With r2SCAN+rVV10, we obtain for Rb4TlBr6 (P4/mnc) a cell volume per atom of 34.4 Å³/atom.

Calculations on Th3P4-type Gd$_3$S$_4$ with r²SCAN yield a cell volume per atom of 21.2 Å³/atom.

Calculations on HfSc$_6$Zr$_2$ (C2/m) with r²SCAN yield a cell volume per atom of 24.1 Å³/atom.

With r²SCAN, we obtain for Pd2Cu13 (P-1) a cell volume per atom of 12.0 Å³/atom.

With r²SCAN, we obtain for BiPt$_{12}$Sn$_3$ (P4/mmm) a cell volume per atom of 16.6 Å³/atom.

With r²SCAN, we obtain for Sr2Zn6Ge3 (P-62m) a cell volume per atom of 19.9 Å³/atom.

Calculations on CrFeGa$_2$Rh$_4$ (P4/mmm) with r²SCAN yield a cell volume per atom of 13.5 Å³/atom.

Calculations on AlFe$_2$La (Pmma) with r²SCAN yield a cell volume per atom of 19.1 Å³/atom.

Calculations on CoNb2O6 (C2/m) with r2SCAN+U yield a cell volume per atom of 11.5 Å³/atom. Experiment gives CoNb2O6 (Pbcn) a volume of 11.32 Å³/atom (diffraction).

Calculations on B$_2$BaO$_6$Pu (R$\bar{3}$) with r²SCAN yield a cell volume per atom of 14.3 Å³/atom.

With r²SCAN, we obtain for AgBiF$_5$Rb (C2/c) a cell volume per atom of 19.8 Å³/atom.

Calculations on AlCu$_4$La$_2$Si$_3$ (P$\bar{4}$m2) with r²SCAN yield a cell volume per atom of 17.3 Å³/atom.

With r2SCAN+U, we obtain for AlF$_6$InV (P312) a cell volume per atom of 15.8 Å³/atom.

With r²SCAN, we obtain for Er3NiAl3Ge2 (P-62m) a cell volume per atom of 18.6 Å³/atom. When it is measured, the volume is 18.65 Å³/atom (295 K, diffraction).

With r2SCAN+rVV10, we obtain for Cl$_2$CsK (R$\bar{3}$m) a cell volume per atom of 35.5 Å³/atom.

With r²SCAN, we obtain for SrCuTeO5 (C2/c) a cell volume per atom of 13.1 Å³/atom.

Calculations on Fr$_2$LiCmBr$_6$ (Fm$\bar{3}$m) with r2SCAN+rVV10 yield a cell volume per atom of 34.3 Å³/atom.

With r²SCAN, we obtain for Au$_3$Cu$_2$In$_3$Pd (P$\bar{6}$2m) a cell volume per atom of 17.3 Å³/atom.

Calculations on C$_{18}$H$_8$F$_{16}$I$_2$N$_4$ (P$\bar{1}$) with r2SCAN+rVV10 yield a cell volume per atom of 11.8 Å³/atom. Experimentally, it has a volume of 12.54 Å³/atom (153 K, diffraction).

With r²SCAN, we obtain for RbCuAl(PO4)2 (P21/c) a cell volume per atom of 12.7 Å³/atom.

With r²SCAN, we obtain for PdY$_5$Zn$_4$ (P4/mmm) a cell volume per atom of 22.4 Å³/atom.

Calculations on C$_{10}$H$_8$N$_6$O$_4$Tl$_2$ (P2$_1$/c) with r2SCAN+rVV10 yield a cell volume per atom of 11.1 Å³/atom.

Calculations on YAgO (P4/nmm) with r²SCAN yield a cell volume per atom of 18.4 Å³/atom.

Calculations on Ag$_2$AuZr (I$\bar{4}$m2) with r²SCAN yield a cell volume per atom of 18.3 Å³/atom.

With r²SCAN, we obtain for Y2NbRh5Zn2 (P4/mbm) a cell volume per atom of 16.7 Å³/atom.

With r²SCAN, we obtain for GeLaNRu$_2$ (Cmcm) a cell volume per atom of 16.3 Å³/atom.

With r²SCAN, we obtain for La$_2$Pd$_2$Zn$_3$ (C2/m) a cell volume per atom of 20.8 Å³/atom.

Calculations on TmCrB4 (Pbam) with r²SCAN yield a cell volume per atom of 9.6 Å³/atom.

Calculations on C$_{14}$H$_{14}$Cl$_2$CuN$_2$O$_2$ (P$\bar{1}$) with r2SCAN+rVV10 yield a cell volume per atom of 10.2 Å³/atom. Experiment gives C14H14Cl2CuN2O2 (P-1) a volume of 10.87 Å³/atom (297 K, diffraction).

With r2SCAN+rVV10, we obtain for C$_{14}$H$_{10}$N$_2$O$_4$S (P$\bar{1}$) a cell volume per atom of 10.1 Å³/atom.

Calculations on KNaPuF6 (P-31c) with r2SCAN+U yield a cell volume per atom of 18.6 Å³/atom.

With r2SCAN+U, we obtain for Co$_2$O$_3$ (Pbca) a cell volume per atom of 8.3 Å³/atom.